First-principles data

We ran DFT-PBEsol on Ga₂Al₂N₃As (space group Cm) (with the lattice vectors of Ga₂Al₂N₃P) and found that its mean density of states in a window of roughly ±0.2 eV centred on E_F is 0.070 states/eV per atom. We ran GAM on silver tetracyanoborate (AgBC₄N₄) (space group P4̄3m) (under biaxial strain of +0.8% in the (001) plane) and found that its cell volume per atom is 20.0 Å^3/atom. When Nb₂Os₃Sn₂ (space group R3m) ([0001] axis strained uniaxially by -1%) is calculated with PET-OMat-S+D3(BJ) (machine-learned potential), the strain energy is 1.307 meV per atom and the uniaxial stress (tension positive) is -2.398 GPa. When Li2CuPS4 (space group I-42m) is calculated with DFT-PBEsol, the hole effective mass (harmonic mean over directions) is 2.022 m0. We ran MN15-L on TiSi₃C₄ (space group Amm2) (remark: doubtful) and found that its electron band mass is 0.42 m0. We ran DFT-r2SCAN on rhombohedral LaAlO3 (space group R-3c) and found that its theoretical lowest direct band-gap energy E_dir is 4.463 eV. Measurements on LaAlO3 (R-3c) find a band gap of 5.6 eV (single crystal, optical measurement). When SiGe3N4O2 (space group P1) (+1.5% biaxial strain in the (001) plane) is calculated with B1WC, the theoretical lowest direct band-gap energy E_dir is 4.651 eV. When Mo₃S₄Se₂ (space group Cm) (under biaxial strain of +1.5% in the (001) plane) is calculated with GFN1-xTB (tight binding) (remark: doubtful: it relaxed to a cell whose proportions differ from the given one's by over 8%), the hole effective mass (harmonic mean over directions) is 1.148 m0, the strain energy is 2.009 meV per atom and the mean in-plane stress σ_∥ (positive = tensile) is 1.113 GPa. When In₂Al₃AsP₄ (space group R3m) is calculated with PET-MAD-S 1.6 (machine-learned potential), the bulk modulus is 71 GPa. We ran HSE06+D3(BJ) on GeO (space group Pmma) (remark: doubtful) and found that its theoretical lowest direct band-gap energy E_dir is 0.997 eV. We ran MACE-MPA-0 (machine-learned potential) on La₂As₄O₈BrCl (space group I4/mmm) and found that its formation enthalpy is -1.75 eV/atom. When HfMnAu₆ (space group C2/m) is calculated with DFT-PBEsol, the mean density of states in a window of roughly ±0.2 eV centred on E_F is 0.407 states/eV per atom, the electron spin polarization in an energy window around E_F is -14.00 % and the maximum spin magnetic moment on a single atom is 4.119 μB.